Calculations on Ag$_{2}$HgGeS$_{4}$ (I$\bar{4}$2m, no. 121) (-2% biaxial strain in the (001) plane) with HSE06 yield an atomic volume of 23.0 Å³/atom.
Calculations on AuSbO$_{4}$ (C2/c, no. 15) with PBEsol (remark: doubtful) yield an electron effective mass of 0.86 m_0.
With r2SCAN+SOC, we obtain for Ga$_{2}$Al$_{2}$N$_{3}$As (Pmm2, no. 25) an average DOS within approximately ±0.2 eV of the Fermi level of 0.080 states/eV per atom.
With HSE06, we obtain for CaTiCu2Ge (I-4m2) a calculated band gap of 0.00 eV.
Calculations on ordered Hf$_{0.2}$Zr$_{0.8}$Se$_{2}$ (P$\bar{3}$m1, no. 164) (+3% uniaxial strain along [11-20], other dimensions held) with LDA yield a calculated band gap of 0.29 eV.
With rSCAN, we obtain for ordered Mg$_{0.2}$Hg$_{0.8}$Se$_{0.2}$Te$_{0.8}$ (R3m, no. 160) (remark: doubtful: it includes the strain energy of another functional's geometry) a ΔE$_{f}$ of -0.39 eV/atom.
Calculations on Mg$_{5}$Si (P$\bar{6}$2m, no. 189) with r²SCAN yield an unscreened plasma energy averaged over polarisation directions of 6.008 eV, a ħω_p,ab of 5.659 eV, a free-carrier plasma energy in the c direction of 6.652 eV, a (ρλ)_avg over directions of 14.23 10⁻¹⁶ Ω m², a resistivity–mean free path product in the basal plane of 16.23 10⁻¹⁶ Ω m² and a ρ$_{0}$ × λ (∥ c) of 11.42 10⁻¹⁶ Ω m².
With LDA, we obtain for Y$_{2}$Fe$_{2}$Ga (Immm, no. 71) an average DOS within approximately ±0.2 eV of the Fermi level of 1.032 states/eV per atom, a spin polarisation near the Fermi level of -18.92 % and a max. atomic spin moment m$_{s}$ of 1.201 Bohr magnetons.
With AM05, we obtain for KNaCaSn (F-43m) an electron effective mass of 0.23 m_0.
Calculations on SiP (P$\bar{3}$m1, no. 164) with PET-OMat-S+D3(BJ) (machine-learned potential) yield an atomic volume of 19.3 Å³/atom. As measured, SiP (Cmc21) has a volume of 20.64 Å³/atom (293 K, diffraction).
With GLLB-SC, we obtain for rock-salt ZnO (Fm$\bar{3}$m, no. 225) (+1.5% biaxial strain in the (110) plane) a calculated band gap of 2.05 eV. In experiments on unstrained ZnO (phase not stated), the band gap is 3.4 eV (Zn-excess phosphor).
Calculations on LiC$_{2}$N$_{2}$Br (C2/m, no. 12) with PBEsol yield a bulk modulus B$_{0}$ of 21 GPa.
With PBEsol, we obtain for ordered Mg$_{0.25}$Cd$_{0.5}$Zn$_{0.25}$Se (R3m, no. 160) a ΔE$_{f}$ of -0.74 eV/atom.
Calculations on SrPtH$_{2}$ (R$\bar{3}$m, no. 166) (on the lattice of BaPtH2) with LDA yield a calculated band gap of 1.22 eV.
With PET-OMat-S (machine-learned potential), we obtain for Mo$_{7}$Ir (I4/mmm, no. 139) a Voigt–Reuss–Hill shear modulus of 95.04 GPa, an E$_{VRH}$ of 253.3 GPa, an elastic tensor component C$_{11}$ of 381.3 GPa, an elastic tensor component C$_{12}$ of 184.2 GPa, an elastic tensor component C$_{13}$ of 195.7 GPa and an elastic tensor component C$_{33}$ of 358.5 GPa.
With MS-PBEl, we obtain for ScAgGa$_{2}$ (Fm$\bar{3}$m, no. 225) an atomic volume of 17.8 Å³/atom.
Calculations on Li$_{6}$YLuSb$_{4}$ (C2/m, no. 12) with PBEsol (remark: without LO-TO splitting) yield a maximum zone-center phonon frequency (no LO-TO splitting) of 416 cm^-1.
Calculations on MgAgSe$_{2}$O$_{6}$ (C2/m, no. 12) with r²SCAN yield a lowest optical phonon frequency at Γ (imaginary shown as negative) of 100.1 cm^-1.
With LDA, we obtain for Ga$_{5}$AlP$_{3}$Sb$_{3}$ (P3m1, no. 156) (on the lattice of Ga5AlP3As3) an average DOS within approximately ±0.4 eV of the Fermi level of 0.074 states/eV per atom.
With GFN1-xTB (tight binding), we obtain for Al3GaPAs2Sb (P1) a Voigt–Reuss–Hill shear modulus of 28.22 GPa, an E$_{VRH}$ of 73.99 GPa, a Γ-point frequency of the computational cell's topmost phonon branch of 395.4 cm^-1, a formation energy referenced to the I$\bar{4}$ phases of Ga$_{4}$PAs$_{2}$Sb and Al$_{4}$PAs$_{2}$Sb of -26.22 meV atom⁻¹, a VRH Poisson's ratio of 0.311 and an empirically predicted hardness H$_{V}$ of 4.262 GPa.
Calculations on ThNBr (P4/nmm, no. 129) with PBEsol (remark: doubtful: it relaxed to a cell whose proportions differ from the given one's by over 8%; without LO-TO splitting) yield a maximum zone-center phonon frequency (no LO-TO splitting) of 554 cm^-1.
Calculations on Hg$_{3}$SnSeTe$_{3}$ (P4/mmm, no. 123) with HSE06 yield an average DOS within approximately ±0.2 eV of the Fermi level of 0.291 states/eV per atom.
Calculations on Ta$_{3}$Se (Pm$\bar{3}$n, no. 223) with PBEsol yield an atomic volume of 16.8 Å³/atom.
Calculations on Zr$_{2}$N (I4$_{1}$/amd, no. 141) (+1.5% biaxial strain in the (001) plane) with HSEsol yield an average DOS within approximately ±0.2 eV of the Fermi level of 0.327 states/eV per atom, an E$_{strained}$ − E$_{unstrained}$ of 9.035 meV atom⁻¹ and a half-trace of the in-plane stress tensor (compression negative) of 5.798 GPa.